DFT results

1. Sr$_5$Al$_9$ [R$\bar{3}$m]: DFT (r2SCAN) net spin moment 0.00 μ_B/atom
2. RbLaS2 [R-3m]: hybrid DFT (HSE06) calculated energy band gap 3.47 eV [experiment: RbLaS2 (R-3m): band gap = 3.84 eV (doped, band edge in photoluminescence excitation)]
3. K$_2$GeF$_6$ [P6$_3$mc]: DFT (r2SCAN) formation energy per atom -3.00 eV atom⁻¹ [experiment: K2GeF6 (P-3m1): formation enthalpy = -2603 kJ/mol (298 K)]
4. LaCoGe$_3$ [I4mm], (001) slab: RPBE E$_{ads}$(dissociated H$_2$, adjacent fragments, RPBE) 0.65 eV
5. LaTaC$_2$ [P4/nmm]: DFT (r2SCAN) net spin moment 0.00 μ_B/atom
6. Zr$_3$Nb$_2$Ga$_3$B [P6$_3$/mcm], (11$\bar{2}$0) slab: DFT (r2SCAN) surface energy 1.95 J m-2
7. CsOH [Pnma]: PBE0 net spin moment 0.00 μ_B/atom
8. KCaI$_3$ [Cmcm], (130) slab: r2SCAN+rVV10 ionization potential 5.90 eV
9. LuNbO$_4$ [Cmm2]: r2SCAN+rVV10 calculated density 7.10 g/cc, ΔE vs. competing phases 125 meV per atom, E$_{coh}$ per atom 7.15 eV atom⁻¹
10. BaNbAsO$_5$ [Pnma]: DFT (r2SCAN) calculated density 5.08 g/cc, ΔE vs. competing phases 46 meV per atom, E$_{coh}$ per atom 5.77 eV atom⁻¹
11. InAs doped to 10^19.5 cm⁻³ with zinc, grown at 750 °C in 10^−1 bar of hydrogen with the anion chemical potential a fraction 0.6 of the way from the anion-poor to the anion-rich limit, and subsequently annealed at 400 °C: VASP (PBEsol) log10 of the hole concentration in cm⁻³ 19.50, log₁₀(compensating charge density/cm⁻³) 15.48, log₁₀ of the solubility C$_{sol}$ in cm⁻³ 20.81, dopant supersaturation -0.493 eV
12. Er$_2$Pt [Pnma]: DFT (r2SCAN) calculated density 12.26 g/cc, density of states at the Fermi level 0.83 per eV per atom
13. Rh(HF$_2$)$_3$ [R$\bar{3}$], (01$\bar{1}$2) slab: r2SCAN+rVV10 surface energy 0.41 J m-2
14. BaLuPt$_2$ [Pmn2$_1$]: DFT (r2SCAN) atomic volume 24.9 Å³ per atom
15. LuRh [Pm-3m]: r2SCAN+rVV10 atomic volume 18.3 Å³ per atom [experiment: volume = 18.53 Å³/atom (diffraction)]
16. WSe$_2$ doped to 10^19.85 cm⁻³ with niobium, grown at 900 °C in 10^−3.5 bar of hydrogen with the anion chemical potential a fraction 0.3 of the way from the anion-poor to the anion-rich limit, and subsequently annealed at 425 °C: VASP (PBEsol with hybrid band edges) log10 of the hole concentration in cm⁻³ 19.07, log₁₀ of the solubility C$_{sol}$ in cm⁻³ 20.69, dopant supersaturation -0.515 eV
17. Zr$_8$P$_9$Se$_7$ [P4mm]: r2SCAN+rVV10 formation energy per atom -1.29 eV atom⁻¹
18. Cu (substrate)/Co$_1$/Ni$_3$/Co$_1$/Rh$_1$/Cu$_1$/Zn$_1$ heterostructure strained by +2%: DFT-PBEsol areal strain energy of the magnetic and capping films 1.20 J m-2
19. SmMg2Si2 (111) [No. 123]: DFT (r2SCAN) vacuum work function 3.86 eV
20. HgGa$_3$Te$_2$ [P3m1]: r2SCAN+rVV10 net spin moment 0.00 μ_B/atom
21. 2H-AgInO2 [P63/mmc]: r2SCAN+rVV10 net spin moment 0.00 μ_B/atom
22. Ba$_4$CeO$_6$ [R$\bar{3}$c]: DFT (r2SCAN) calculated density 6.13 g/cc, ΔE vs. competing phases 39 meV per atom, E$_{coh}$ per atom 5.68 eV atom⁻¹
23. Ra$_2$RuH$_6$ [Fm$\bar{3}$m]: r2SCAN+rVV10 atomic volume 15.3 Å³ per atom
24. CuGaCl$_4$ [P$\bar{4}$2c]: DD-r2SCANH with spin-orbit coupling calculated energy band gap 5.41 eV